Compound & Symmetry & Case & experiment & Method & Remark & Result \\
\hline
InAs & Pmmn, #59 & - & - & DFT (LDA) & doubtful & average electron speed at the Fermi level 9.835 10⁵ m/s \\
In4AlGaN6 & Cm, #8 & - & - & PBE+D4 & - & average electron effective mass 0.07 m_0 \\
MgY2NiCu & Cmmm, #65 & - & - & DFT-PBEsol & - & DOS near EF (about ±0.2 eV) 0.719 states/eV per atom \\
HfS2 & - & sheet, +1.5% biaxial strain in its plane & - & PET-OMat-S (machine-learned potential) & without LO-TO splitting & maximum zone-center phonon frequency (no LO-TO splitting) 306 cm^-1 \\
SrCaTi2O6 & Cmmm, #65 & -2% biaxial strain in the (001) plane & - & DFT (r2SCAN) & - & unit-cell edge length a 7.507 Å; b-axis lattice constant 7.592 Å; cell parameter along the c axis 3.968 Å; calculated density 4.691 g/cm3; average nearest-neighbor distance 2.048 Å; smallest first-neighbour distance of oxygen 1.908 Å \\
ZrSnO4 & Cmmm, #65 & -3% biaxial strain in the (010) plane & - & rigid-ion Morse (force field) & - & softest optical mode frequency at q = 0 (negative if unstable) 109.1 cm^-1 \\
MgScGaC2 & P-4m2, #115 & - & - & DFT-PBE & doubtful: the gap is so narrow that the bands may be crossed or inverted & calculated Eg 0.04 eV \\
CsCl-type CsI & - & - & band gap = 6.4 eV (host lattice of activated phosphor) & DFT (LDA) & - & calculated Eg^dir 3.501 eV \\
SnS2 & - & sheet, +0.75% biaxial strain in its plane & - & PBE+D3(BJ) & - & strain energy per atom 1.224 meV/atom; avg. in-plane σ2D (tension > 0) 0.677 N/m \\
CoNiIn & P3m1 & +1% biaxial strain in the (0001) plane & - & DFT (LDA) & - & net magnetization 0.34 μ_B/atom \\
HfTiSi & F-43m, #216 & - & - & DFT-PBEsol & - & DOS near EF (about ±0.2 eV) 2.356 states/eV per atom; average electron speed at the Fermi level 1.680 10⁵ m/s \\
Co4GePb & P-6m2 & - & - & SevenNet-0 (machine-learned potential) & - & volume 13.4 Å3/atom \\
Sc5InN6 & C2/m, #12 & +1% biaxial strain in the (100) plane & - & PET-OMat-S (machine-learned potential) & - & volume 11.9 Å3/atom \\
hcp Ni & - & - & Ni (fcc, Fm-3m): saturation moment per atom = 0.6 μB & DFT (LDA) & - & net magnetization 0.62 μ_B/atom \\
ZrPtS4 & P2/m, #10 & -3% biaxial strain in the (100) plane & - & PBE+D3(BJ) & - & distance from S to its farthest first-shell neighbor 2.531 Å; strain along the (100) plane normal 2.438 % \\
211 MAX phase Nb2AlC & - & at 3 GPa & - & DFT-PBE & - & volume 14.4 Å3/atom \\
RuCoNiGe6 & P3m1 & +3.6% shear strain between [1-100] and [0001] & - & DFT (r2SCAN) & - & DOS near EF (about ±0.2 eV) 0.405 states/eV per atom \\
NbO2 & P63/mmc & - & NbO2 (I41/a): volume = 11.72 Å³/atom (diffraction) & PBE+D3(BJ) & - & volume 12.3 Å3/atom \\
c-BP & - & +1.5% uniaxial strain along [111] & unstrained BP (zinc blende, F-43m): highest zone-centre phonon = 794 cm⁻¹ (300 K, Raman scattering) & DFT (r2SCAN) & without LO-TO splitting & maximum zone-center phonon frequency (no LO-TO splitting) 815 cm^-1 \\
InTaO2 & R-3m, #166 & - & - & PET-OMAD-S (machine-learned potential) & - & volume 16.3 Å3/atom \\
sodalite-type Ca4Al6O13 & - & -3% biaxial strain in the (001) plane & - & HSE06@PBE & - & calculated Eg 5.55 eV \\
PtCu2Al & R3m, #160 & - & - & rSCAN & - & DOS near EF (about ±0.2 eV) 0.232 states/eV per atom \\
Pb5C4Ge & Imm2, #44 & - & - & PET-OMat-S (machine-learned potential) & - & E_f 1.26 eV atom⁻¹ \\
anatase TiO2 & I4_1/amd, #141 & +4.5% shear strain between [100] and [001] & - & DFT-PBEsol & - & strain energy per atom 3.323 meV/atom; τ 2.093 GPa \\
HfTi2VO8 & Cm, #8 & - & - & DFT-PBE & - & unit-cell edge length a 12.44 Å; b-axis lattice constant 3.838 Å; cell parameter along the c axis 6.665 Å; calculated density 4.940 g/cm3; average nearest-neighbor distance 1.878 Å; lattice angle β of the conventional cell 106.8 degrees \\
Re2Se2STe & - & ultrathin sheet & - & PW91 & - & DOS near EF (about ±0.2 eV) 0.257 states/eV per atom \\
NbPtSiP & P4/nmm, #129 & - & - & DFT (LDA) & - & DOS near EF (about ±0.2 eV) 0.394 states/eV per atom \\
Sr3CdF8 & Pm-3m, #221 & on the lattice of Ca3CdF8 & - & DFT-PBE & - & static k value 5.9 \\
ScGaN2 & R-3m, #166 & -3% uniaxial strain along [11-20] & - & DFT-PBEsol & - & strain energy per atom 9.842 meV/atom; axial stress under uniaxial loading (tensile positive) -10.58 GPa \\
WS2 & P63/mmc & - & volume = 17.68 Å³/atom (diffraction) & PET-OMat-S+D3(BJ) (machine-learned potential) & - & volume 17.6 Å3/atom \\
In2SeS & R3m, #160 & - & - & PBEsol+D3 & - & harmonic mean of the directional hole effective masses 0.214 m_0 \\
Fe2PtPd5 & P4/mmm, #123 & - & - & PET-OMat-S (machine-learned potential) & - & isotropic shear modulus μ (Hill approximation) 68.27 GPa; E_VRH 178.4 GPa; C11 209.1 GPa; C12 129.5 GPa; C13 125.4 GPa; C33 205.3 GPa \\